With r2SCAN meta-GGA, we obtain for WRu3 (Pm-3m) a cell volume per atom of 14.1 A^3/atom.

With PET-MAD-S 1.6 (machine-learned potential), we obtain for Ba$_{2}$Bi$_{2}$O$_{2}$Se$_{3}$ (C2/m) ([010] axis strained uniaxially by -0.75%) a cell volume per atom of 26.9 A^3/atom. In the lab, unstrained Ba2Bi2O2Se3 (P21/c) shows a volume of 26.45 Å³/atom (295 K, diffraction).

With DFT (PBEsol), we obtain for GaB2N3 (Imm2) (-0.8% biaxial strain in the (001) plane) (remark: without LO-TO splitting) a highest-frequency Γ mode without LO–TO splitting of 965 cm-1.

With DFT (PBE), we obtain for ordered AlP$_{0.6}$As$_{0.4}$ (R3m) a compression modulus of 76 GPa.

With MACE-MPA-0 (machine-learned potential), we obtain for Mn$_{2}$Te$_{3}$ (manganese telluride) (R-3c) ((0001) biaxial strain, ε = -0.8%) a strain energy of 0.568 meV atom⁻¹ and an average in-plane stress (tensile positive) of -0.448 GPa.

With DFT-LDA, we obtain for silicon carbide (P-6m2) ((0001) biaxial strain, ε = +3.6%) (remark: without LO-TO splitting) a highest-frequency Γ mode without LO–TO splitting of 893 cm-1. When unstrained SiC (3-layer polytype, F-43m) is measured, the highest zone-centre phonon is 795 cm⁻¹ (Raman).

Calculations on ordered Ta$_{0.5}$Nb$_{0.5}$AsO$_{5}$ (Pm) with HSE06 hybrid DFT yield a calculated direct gap E$_{g}$,dir of 2.159 eV.

Calculations on tetragonal Sr2SnRuO6 (I4/m, No. 87) with DFT-LDA yield a cell volume per atom of 12.4 A^3/atom.

Calculations on Ti3LaB (Pm-3m) with DFT (PBE) (remark: doubtful) yield a DOS near E$_{F}$ (about ±0.2 eV) of 1.324 states/eV per atom.

With MACE-MPA-0+D3(BJ) (machine-learned potential), we obtain for In4NP3 (R3m) (-2% uniaxial strain along [1-100]) a strain energy of 2.360 meV atom⁻¹ and a uniaxial tensile stress (negative in compression) of -1.630 GPa.

Calculations on a nanosheet of bismuth triiodide with DFT (PBE) yield a unit cell dimension a of 7.828 Å, a mean nearest-neighbour distance of 3.120 Å and a thickness d from the bottommost to the topmost atom of 3.647 Å.

With MACE-MPA-0 (machine-learned potential), we obtain for the Co-Fe compound CoFe (P2$_{1}$/m) a ΔE$_{f}$ of -0.01 eV/atom.